Computed values

Compound  Symmetry  System  Theory  Remark  Result  measured
Ca2LaAgF8  I4/mmm  yttrium substitutional on calcium (YCa), 1 in 4  DFT-PBEsol  -  substitution energy 0.9 eV  -
AgZn2GaSe4  Pm  sulfur substitutional on selenium (SSe) (next to 1 Ga and 3 Zn), 1 in 16  DFT-r2SCAN  -  substitution energy -0.1 eV  -
CaCrO3  -  (001)-cut slab, about 8 Å thick  PBEsol+DMFT  not the ground state  long-time d-shell moment in the paramagnet (maximum over sites) 2.793 μB; maximum short-time (τ = 0) d-shell moment 2.992 μB  -
LaPdAuAg (11-20) surface  R3m  9.2 Å film  DFT-PBEsol  -  electron work function 4.0 eV  -
Hf7C3  R-3m  zirconium substitutional on hafnium (ZrHf) (site 4 of 4), 1 in 28  MS0  -  density of states N(E) averaged over approximately EF ± 0.4 eV 0.557 states/eV per atom  -
Sb2Se3  P21/m  -  DFT-HSE06  -  formation energy per atom -0.2 eV/atom  Sb2Se3 (Pnma): formation enthalpy -128 kJ/mol (at 298.15 K, by direct synthesis calorimetry)
Cd3Zn3Se5Te  Cm  -  DFT-PBEsol  -  me* 0.07 m_e  -
YPtSi2  P21/m  neutral antisite platinum on the silicon sublattice (PtSi) (3-fold site), 32-atom cell, from the pure elements  DFT-HSE06  doubtful: it includes the strain energy of another functional's geometry  formation energy E_f -1.1 eV  -
alpha-Sb2Te3  -  niobium substitutional on antimony (NbSb), 1 in 14  r²SCAN+rVV10  -  a-axis lattice constant 4.274 Å; c-axis lattice parameter 30.79 Å; average distance from the dopant site to its 6 nearest neighbors 2.877 Å; per-atom volume change ΔV/V0 -0.994 %  -
ScNiCu (100) surface  Cmcm  7.9 Å film  r²SCAN+rVV10  -  electron work function 4.1 eV  -
LaPdSiGe  Amm2  -  PET-OMat-S (machine-learned potential)  -  shear sound speed (polycrystalline) 2.475 km/s; Debye temperature from elastic constants 300.1 K  -
Ga4Se3S2  C2/m  -  MACE-MPA-0 (machine-learned potential)  -  volume 22 Å3/atom  -